| crystal | symmetry | case | theory | remark | result | measured |
|---|---|---|---|---|---|---|
| MoIrAu | P21/m | - | DFT-r2SCAN | - | N(E) within ~0.2 eV of E_F 0.594 states/eV per atom; isotropic shear modulus μ (Hill approximation) 83.46 GPa; Young's modulus E in the Hill approximation 227.0 GPa; Poisson's ratio (Hill) 0.360; longitudinal sound speed in the polycrystalline material 4.686 km/s; polycrystalline shear wave velocity 2.193 km/s | - |
| monoclinic C5FeO5 | No. 15 | (100)-plane biaxial strain: -2.4% | rVV10 | - | computed band gap E_g 3.34 eV | - |
| Ba2TlSbO6 | R-3 | - | DFT (LDA) | - | average electron effective mass 0.52 m0 | - |
| tetragonal Ni2HfGe2 | No. 139 | - | DFT-PBEsol | - | mean atomic volume 14.3 Å³/atom | - |
| CsKVF2Br4 | I-4m2 | - | MS2 | - | magnetization M 0.11 Bohr magnetons per atom | - |
| La2Cu2AlInGa4 | Pmm2 | +1.5% biaxial strain in the (100) plane | DFT-HSE06 | - | N(E) within ~0.2 eV of E_F 0.229 states/eV per atom; strain energy 4.834 meV/atom; half-trace of the in-plane stress tensor (compression negative) 2.477 GPa | - |
| orthorhombic UCo2Ni2Sn | No. 44 | - | TM | doubtful: the average over energy may be far from the value at the Fermi level itself, and can even change the other way | N(E) within ~0.2 eV of E_F 1.169 states/eV per atom | - |
| Nb5Si3 | I4/mcm | - | r2SCAN+D3(BJ)-ATM | - | computed band gap E_g 0.00 eV | band gap = 0 eV (metallic, no gap) |
| rhombohedral KInCl3 | No. 146 | - | DFT (LDA) | - | mean atomic volume 28.8 Å³/atom | - |
| monoclinic FePSe | No. 14 | - | GAM | - | hole effective mass (harmonic mean over directions) 0.935 m0 | - |
| NiWO4 | P2/c | +2% biaxial strain in the (010) plane | DFT-HSE06 | - | maximum local spin moment 1.739 μB; median photon energy hν for optical transitions 7.948 eV | unstrained NiWO4 (P2/c): ordered moment = 2.25 μB (single crystal, for Ni, single-crystal neutron diffraction) |
| hexagonal Hf3Zr3RuBi2 | No. 189 | - | AM05 | - | mean atomic volume 21.5 Å³/atom | - |
| tetragonal Y2Zn2In | No. 127 | - | PET-OMAD-S (machine-learned potential) | - | mean atomic volume 21.9 Å³/atom | - |
| rhombohedral YCuSTe | No. 166 | - | rev-vdW-DF2 | - | formation energy -1.21 eV/atom | - |
| rhombohedral BaOsF6 | No. 166 | - | DFT-HSE06 | - | computed band gap E_g 2.18 eV | - |
| triclinic NbVB2 | No. 2 | - | DFT-PBEsol | - | N(E) within ~0.4 eV of E_F 0.303 states/eV per atom; relative energy E_rel (reference: Amm2 ordering) 15.57 meV/atom | - |
| ZrNbF6 | Fm-3m | - | DFT-PBEsol | doubtful: a missing or small moment may come from starting with too little spin, or none | N(E) within ~0.2 eV of E_F 1.035 states/eV per atom | - |
| tetragonal Cd2Sn2STe3 | No. 99 | with the lattice vectors of Pb2Sn2STe3 | LAK | - | N(E) within ~0.2 eV of E_F 0.203 states/eV per atom | - |
| rhombohedral Ag3AsSe3 | No. 161 | (0001)-plane biaxial strain: -1.5% | mBJ | - | average electron effective mass 0.44 m0 | - |
| trigonal Pt2In3 | No. 164 | -4.5% [0001] uniaxial strain | SCAN | - | N(E) within ~0.2 eV of E_F 0.199 states/eV per atom | - |
| orthorhombic La6In2AlGe | No. 22 | - | DFT-r2SCAN | - | formation energy -0.57 eV/atom | - |
| tetragonal Co5Ir | No. 123 | - | DFT (LDA) | - | computed band gap E_g 0.00 eV | - |
| tetragonal Tm2PdPtAs2 | No. 115 | - | DFT-PBEsol | doubtful: the average over energy may be far from the value at the Fermi level itself, and can even change the other way | N(E) within ~0.2 eV of E_F 3.223 states/eV per atom | - |
| rhombohedral Al6GaP4As3 | No. 160 | (0001)-plane biaxial strain: -0.8% | PET-MAD-S 1.6 (machine-learned potential) | - | mean atomic volume 21.2 Å³/atom | - |
| Lu2ZnGe2 | Immm | - | WC | - | N(E) within ~0.2 eV of E_F 0.660 states/eV per atom | - |
| monoclinic CaCdNb4O12 | No. 12 | -1.5% [010] uniaxial strain, lateral dimensions fixed | DFT-HSE06 | - | mean nearest-neighbour (NN) spacing 2.005 Å; d_min(Nb–first shell) 1.953 Å; distance from Nb to its farthest first-shell neighbor 1.981 Å | - |
| orthorhombic In5PSb4 | No. 65 | - | DFT-r2SCAN | - | distance from Sb to its farthest first-shell neighbor 3.737 Å | - |
| GaSiGe2C3N | Pm | - | TASK | - | average electron effective mass 0.34 m0 | - |
| cubic LiScNiSi | No. 216 | - | DFT-PBEsol | - | wavenumber of the lowest-lying optical phonon at the Brillouin zone centre (negative if imaginary) 218.0 cm^-1 | - |
| monoclinic CrRuFe2P4 | No. 6 | - | DFT-PBEsol | - | magnetization M 0.24 Bohr magnetons per atom | - |
| tetragonal WFe2Pt | No. 119 | - | DFT (LDA) | without LO-TO splitting | highest optical phonon frequency at Γ 258 cm^-1 | - |
| tetragonal Co3PtNi2 | No. 141 | - | r2SCAN-L | doubtful: it includes the strain energy of another functional's geometry | formation energy -0.02 eV/atom | - |